First-principles data

At the PET-MAD-S 1.6 (machine-learned potential) level, Cs2NaAsF6 [Fm-3m] shows a mean atomic volume of 17 Å^3/atom.
According to DFT (PBEsol), ordered Ga0.25Al0.75As0.25Sb0.75 [P3m1] has a mean atomic volume of 28 Å^3/atom.
At the DFT (PBEsol) level, MgZrF6 [Fm-3m] shows a mean atomic volume of 16 Å^3/atom.
According to DFT (PBEsol), Ga2Hg2Sr [P4/nmm] (+1% biaxial strain in the (110) plane) has a mean atomic volume of 24 Å^3/atom.
According to DFT (PBEsol), AuAsSe [P21/m] (at 1.5 GPa) has a mean atomic volume of 20 Å^3/atom.
According to DFT (r2SCAN), MgCaLi2I6 [R3] has a mean atomic volume of 34 Å^3/atom.
According to DFT (PBEsol), Mg3TaSe4 [Cmmm] has a mean atomic volume of 19 Å^3/atom.
According to DFT (r2SCAN), tetragonal Cu3AsS4 has a mean atomic volume of 18 Å^3/atom. In experiments on Cu3AsS4 (Pmn21), the volume is 18.46 Å³/atom (diffraction).
At the MACE-MPA-0 (machine-learned potential) level, Pd4NdLa2Mg4 [Immm] shows a mean atomic volume of 23 Å^3/atom.
At the PET-OMat-S (machine-learned potential) level, Ti2AlC MAX phase [P63/mmc] shows a mean atomic volume of 14 Å^3/atom.
According to DFT (r2SCAN), Ti2Co3Zn [R-3m] has a mean atomic volume of 13 Å^3/atom.
At the PET-MAD-S 1.6 (machine-learned potential) level, ScBaGeF [P4/nmm] shows a mean atomic volume of 26 Å^3/atom.
At the DFT (PBEsol) level, SnIn2Au4Ca [R-3m] shows a mean atomic volume of 21 Å^3/atom.
According to DFT (r2SCAN), Cu6ZnO8 [Fm-3m] (-0.5% uniaxial strain along [111]) has a mean atomic volume of 12 Å^3/atom.
At the hybrid DFT (HSE06) level, ScB4Sb5 [I-4] shows a mean atomic volume of 21 Å^3/atom.
According to DFT (PBEsol), Al2Tl4MgCa2 [P-1] (P-1 order with 67% unlike pairs) has a mean atomic volume of 25 Å^3/atom.
At the MACE-MPA-0 (machine-learned potential) level, Zn2CaO3 [Immm] (at 15 GPa) shows a mean atomic volume of 11 Å^3/atom.
According to rev-vdW-DF2, ZrSn2S2Se4 [Cm] (at 2 GPa) has a mean atomic volume of 24 Å^3/atom.
At the PET-OMat-S (machine-learned potential) level, ordered Ba0.5Sr0.5RuO3 [Imm2] (+1.5% uniaxial strain along [001]) shows a mean atomic volume of 13 Å^3/atom.
According to DFT (r2SCAN), PtNi5Ru4 [Amm2] has a mean atomic volume of 12 Å^3/atom.
At the SevenNet-l3i5 (machine-learned potential) level, BiSc2S [R-3m] shows a mean atomic volume of 22 Å^3/atom.
According to PET-OMat-S (machine-learned potential), PtCo2Nb [Fm-3m] has a mean atomic volume of 14 Å^3/atom.
At the DFT (PBEsol) level, Sc2O2Se [P-3m1] shows a mean atomic volume of 14 Å^3/atom.
At the OFR2 level, Sn2Ag2Sr [P4/nmm] shows a mean atomic volume of 25 Å^3/atom. Experiment gives Sn2Ag2Sr (I4/mmm) a volume of 25.58 Å³/atom (diffraction).